Relaxed structures from a DFT study of BAs (F-43m) with C on 3.12% of the As sites (1.1×10²¹ cm⁻³); periodic array of neutral dopants, at the undoped r2SCAN lattice

They can include metastable forms, forms that only their symmetry keeps from distorting, and reference structures, such as a clean host or a free molecule. Many lattices were held, and may come from another functional.

A doped cell (31 As, 32 B and 1 C atoms), relaxed in r2SCAN on the undoped crystal's lattice:
64
Lattice="9.5689 0 0 0 9.5689 0 0 0 9.5689" pbc="T T T"
B 4.807 0.004 0.027
B 2.367 2.392 0.027
B 7.172 2.397 0.008
B 4.783 4.786 0.004
B 9.565 4.763 0.027
B 2.391 7.179 0.003
B 7.177 7.202 0.027
B 0.002 9.567 0.008
As 1.145 1.193 1.25
As 3.583 3.587 1.203
As 1.191 5.978 1.203
As 5.982 5.986 1.203
As 3.591 8.378 1.203
As 8.377 8.425 1.25
As 6.029 1.203 1.25
As 8.366 3.54 1.25
B 4.787 2.398 2.393
B 2.367 4.763 2.398
B 7.172 4.782 2.392
B 0.002 7.183 2.392
B 4.806 7.203 2.398
B 2.387 9.568 2.392
B 7.373 0.2 2.594
B 9.37 2.196 2.594
As 3.587 1.198 3.592
C 8.371 1.198 3.591
As 1.145 3.54 3.598
As 6.029 3.54 3.587
As 3.587 5.983 3.592
As 8.371 5.983 3.592
As 1.144 8.426 3.586
As 6.029 8.425 3.599
B 9.369 0.201 4.589
B 7.373 2.197 4.59
B 4.787 -0.001 4.792
B 2.387 2.398 4.791
B 0.002 4.782 4.791
B 4.806 4.763 4.786
B 2.367 7.203 4.785
B 7.172 7.183 4.791
As 1.144 1.204 5.933
As 6.03 1.193 5.934
As 8.377 3.54 5.934
As 8.366 8.425 5.933
As 3.591 3.587 5.98
As 1.191 5.987 5.98
As 5.983 5.979 5.98
As 3.583 8.379 5.98
B 2.367 0.005 7.156
B 0.002 2.398 7.175
B 4.807 2.392 7.156
B 2.39 4.786 7.18
B 7.177 4.763 7.156
B 4.783 7.179 7.18
B 9.565 7.202 7.156
B 7.172 9.567 7.176
As 3.587 1.198 8.376
As 8.372 1.198 8.376
As 1.191 3.587 8.379
As 5.983 3.587 8.373
As 3.587 5.982 8.376
As 8.371 5.982 8.376
As 1.191 8.378 8.372
As 5.983 8.378 8.379
